We ran DFT-LDA on IrSeBr [Pmmn] and found that its volume is 22 Å³/atom.

We ran PET-OMat-S (machine-learned potential) on Sn2CuNi [No. 11] and found that its volume is 18 Å³/atom.

When C5N4 [No. 161] (at 1 GPa) is calculated with HSE06+D3, the volume is 14 Å³/atom.

We ran r²SCAN on Hg3PbTe4 [No. 38] (Amm2 atomic arrangement) and found that its volume is 39 Å³/atom.

When alpha-TeO2 [P41212] is calculated with HSE, the volume is 15 Å³/atom. Experiment gives TeO2 (P41212) a volume of 14.70 Å³/atom (diffraction).

We ran GGA-PBEsol on Au3LuAs2 [No. 12] (at 2.5 GPa) and found that its volume is 19 Å³/atom.

We ran GGA-PBEsol on TaYN2O [No. 26] (at 5 GPa) and found that its volume is 12 Å³/atom.

We ran HSE on Na2CO3 [No. 194] ((0001)-plane biaxial strain: -1.5%) and found that its volume is 12 Å³/atom. In the lab, unstrained Na2CO3 (C2/m) shows a volume of 11.52 Å³/atom (diffraction).

When hcp Pt [No. 194] is calculated with vdW-DF-cx, the volume is 15 Å³/atom. As measured, Pt (Fm-3m) has a volume of 15.08 Å³/atom (diffraction).

We ran GGA-PBEsol on Fe4ReV [No. 216] and found that its volume is 11 Å³/atom.

When Pb2AuSrGe [No. 107] is calculated with r²SCAN, the volume is 28 Å³/atom.

We ran r²SCAN on Ni2Nb5 [No. 139] (at 4 GPa) and found that its volume is 16 Å³/atom.

When In2TeS [Ima2] (+1.2% biaxial strain in the (001) plane) is calculated with r²SCAN, the volume is 30 Å³/atom.

When La2Mg [No. 139] (at 1.5 GPa) is calculated with GGA-PBEsol, the volume is 30 Å³/atom.

When 4H-GeC (-1.5% uniaxial strain parallel to [0001]) is calculated with GGA-PBEsol, the volume is 12 Å³/atom.

We ran r2SCAN+rVV10 on NaCl-type RbH and found that its volume is 26 Å³/atom. As measured, it has a volume of 27.35 Å³/atom (298 K, diffraction).